According to r²SCAN, TiIr2 (C2/m) has a number of 3d electrons per titanium atom in filled states of 2.8, a band center ε_3d − EF of occupied Ti states of -2.65 eV, a number of 5d electrons per iridium atom in filled states of 7.9 and a band center ε_5d − EF of occupied Ir states of -3.38 eV.

According to r2SCAN+rVV10, iodine trichloride (P-1) has a mean atomic volume of 29.5 Å3/atom. In the lab, ICl3 (P-1) shows a volume of 30.47 Å³/atom (diffraction).

At the HSE level, HgMnTeO6 (P312) shows a calculated minimum direct energy gap of 3.42 eV and a calculated band gap including spin-orbit coupling of 2.73 eV.

According to r²SCAN, Tl3Mg2US6 (C2/m) has an E_form of -1.22 eV per atom.

According to r²SCAN, NiRh6Ga (C2/m) has a rigidity modulus of 111 GPa, a modulus of elasticity in tension of 290 GPa, a lateral contraction ratio ν of 0.31, a volumetric mass density of 11.5 g/cm³, an inverse volume compressibility of 248 GPa and an AU of 0.56.

At the r2SCAN with spin–orbit coupling level, Cu2FeScO4 (P-3m1) shows a magnetocrystalline anisotropy coefficient of 0.60 MJ/m³ and a magnetic anisotropy energy (MAE) of 0.36 meV per magnetic atom.

According to r2SCAN+rVV10, magnesium indium telluride (R-3m) has an n-type DOS effective mass of 0.12 m_0, an effective DOS Nc (T = 300 K) of 1e+18 per cm³, an energy difference between the first and second conduction bands of 0.87 eV, an effective hole mass of 1.4 m_0, a hole DOS mass mdh of 5.7 m_0 and an effective DOS Nv (T = 300 K) of 3.4e+20 per cm³.

At the r²SCAN level, V2IrC (R3m) shows a hyperbolic window width of 0.04 eV and a mean imaginary part of the interband dielectric function from 800 to 2500 nm of 59.

At the r²SCAN level, Sr3Mg7Zn4 (C2/m) shows a mean atomic volume of 25.1 Å3/atom.

At the r2SCAN+U level, Co2Ti3Sb(PO4)6 (P1) shows a μ0M of 0.13 T.

At the r²SCAN level, Co3Zn2 (R-3m) shows an electric field gradient (EFG) Vzz at zinc nuclei of -3.89 ×10²¹ V/m², an EFG asymmetry (Zn) of 0.00, an absolute value of the nuclear quadrupole coupling constant of zinc of 11.5 MHz and a highest Zn NQR frequency of 3.44 MHz.

According to r²SCAN, Mg2Ni6B (Fm-3m) has a Fermi-level density of states of 0.78 per eV per atom.

According to r²SCAN, Rh4IrPt3 (C2/m) has a stiffness coefficient c46 of 1.8 GPa.

At the r2SCAN+U level, Co3MnO8 (P63mc) shows an E_form of -1.07 eV per atom.

At the r2SCAN+U level, Fe3OF5 (Cmmm) shows a total magnetic moment per atom of 0.00 μB/atom.

According to r2SCAN+rVV10, KNpSn2Cl8 (P-1) has a μ0M of 0.13 T.